{"compound": "dhcp Pd", "space_group": "P63/mmc", "method": "r2SCAN meta-GGA", "basal-plane resistivity due to electron-phonon scattering at 300 K [μΩ-cm]": 16.34, "300 K lattice-scattering resistivity along c [μΩ-cm]": 29.17, "300 K electron mean free path [nm]": 4.437, "lab value": "Pd (Fm-3m): resistivity 10.73 μΩ cm (polycrystal, 298 K)"}
{"compound": "RbAgPbF6", "space_group": "P312", "method": "HSE06 hybrid DFT", "elastic stiffness c33 [GPa]": 17.36, "elastic stiffness c44 [GPa]": 8.76, "Hill-averaged Poisson ratio": 0.333, "polycrystalline longitudinal elastic wave velocity v_l [km s⁻¹]": 2.522, "polycrystalline shear wave velocity [km s⁻¹]": 1.262, "Debye temperature (elastic) [K]": 152.2}
{"compound": "ordered InP0.125As0.875", "space_group": "R3m", "method": "PBE0", "calculated band-gap energy [eV]": 0.93}
{"compound": "Pb3Ge2S3Se2", "space_group": "R3m", "method": "r2SCANh+SOC", "remark": "doubtful: the cells may differ in a second way, such as a distortion that only some of them made, so their differences needn't come from the stated change", "calculated minimum direct energy gap [eV]": 0.845}
{"compound": "Nb4N5", "space_group": "I4/m", "system": "-1.6% biaxial strain in the (001) plane", "method": "HSEsol", "volume per atom [Å3/atom]": 10.6, "lab value": "unstrained Nb4N5 (I4/m): volume 11.28 Å³/atom (diffraction)"}
{"compound": "ordered Mg0.5Zn0.5Se0.75Te0.25", "space_group": "C2", "system": "on the lattice of Cd2Zn2Se3Te", "method": "r2SCAN meta-GGA", "remark": "without LO-TO splitting", "highest phonon wavenumber at q = 0 (without LO–TO splitting) [cm⁻¹]": 274}
{"compound": "B4P2AsSb", "space_group": "Amm2", "method": "AM05", "calculated band-gap energy [eV]": 0.53}
{"compound": "LiInTe2", "space_group": "P-3m1", "method": "GAM", "heat of formation [eV/atom]": -0.30}
{"compound": "CoSb2", "space_group": "I4/mcm", "method": "DFT-LDA", "near-Fermi-level density of states (DOS, window half-width ≈ 0.2 eV) [states/eV per atom]": 0.854}
{"compound": "BiSbAs2", "space_group": "R3m", "system": "-0.5% uniaxial strain along [1-100]", "method": "rVV10", "volume per atom [Å3/atom]": 29.9}
{"compound": "NbSi2", "space_group": "Cmcm", "system": "+2.4% biaxial strain in the (001) plane, other dimensions held", "method": "rSCAN", "near-Fermi-level density of states (DOS, window half-width ≈ 0.2 eV) [states/eV per atom]": 0.396}
{"compound": "InSbSe3", "space_group": "Cmc21", "system": "-3% uniaxial strain along [100]", "method": "MACE-MPA-0+D3(BJ) (machine-learned potential)", "volume per atom [Å3/atom]": 26.3}
{"compound": "Sc2TiTe4", "space_group": "Cmmm", "method": "HSE06 hybrid DFT", "total magnetic moment per atom [μ_B/atom]": 0.23}
{"compound": "CrB2", "space_group": "P63/mmc", "method": "HSE06 hybrid DFT", "remark": "without LO-TO splitting", "highest phonon wavenumber at q = 0 (without LO–TO splitting) [cm⁻¹]": 1074}
{"compound": "SrMgLaIn", "space_group": "P4mm", "method": "DFT (PBEsol)", "volume per atom [Å3/atom]": 31.7}
{"compound": "CaRhN", "space_group": "P42/mmc", "method": "HISS", "lowest optical phonon frequency at Γ (imaginary shown as negative) [cm⁻¹]": 98.34}
{"compound": "beta-V2O5", "space_group": "P21/m", "system": "+1.2% uniaxial strain along [100]", "method": "rVV10", "total energy per atom referenced to zero strain [meV/atom]": 0.732, "uniaxial tensile stress (negative in compression) [GPa]": 1.620}
{"compound": "layered LiCrO2", "method": "DFT (PBEsol)", "volume per atom [Å3/atom]": 8.7, "lab value": "volume 8.76 Å³/atom (diffraction)"}
{"compound": "infinite-layer LaNiO2", "system": "-1% biaxial strain in the (100) plane", "method": "PBEsol+DMFT", "remark": "doubtful: the differences between the cells may be largely numerical noise or rounding", "quasiparticle mass renormalisation": 10.15}
{"compound": "ordered In0.8Al0.2P0.4As0.6", "space_group": "R3m", "method": "HSE06 hybrid DFT", "remark": "doubtful: it includes the strain energy of another functional's geometry", "heat of formation [eV/atom]": -0.39}
{"compound": "Gd6TeO12", "space_group": "R-3", "method": "DFT (PBEsol)", "density [g/cm3]": 7.919, "mean distance to the closest neighbouring atom [Å]": 2.123, "unit-cell parameter a [Å]": 9.865, "lattice parameter c [Å]": 9.428, "Gd-site bond length averaged over the 7 nearest neighbours [Å]": 2.370}
{"compound": "Ba2LuPO6", "space_group": "Fm-3m", "method": "SevenNet-l3i5+D3(BJ) (machine-learned potential)", "bulk modulus B [GPa]": 184}
{"compound": "Sr2Ga2Al", "space_group": "Immm", "method": "HSE06 hybrid DFT", "lowest optical phonon frequency at Γ (imaginary shown as negative) [cm⁻¹]": 73.43}
{"compound": "SrAu5", "space_group": "P6/mmm", "method": "DFT (PBEsol)", "isotropically averaged Drude plasma energy [eV]": 5.817, "Drude ħω_p (ab-plane component) [eV]": 4.668, "unscreened plasma frequency along c [eV]": 7.611, "ρ × λ (directional average) [10⁻¹⁶ Ω m²]": 14.21, "ρ_0λ within the basal plane [10⁻¹⁶ Ω m²]": 20.38, "ρλ figure of merit for c-axis transport [10⁻¹⁶ Ω m²]": 8.852}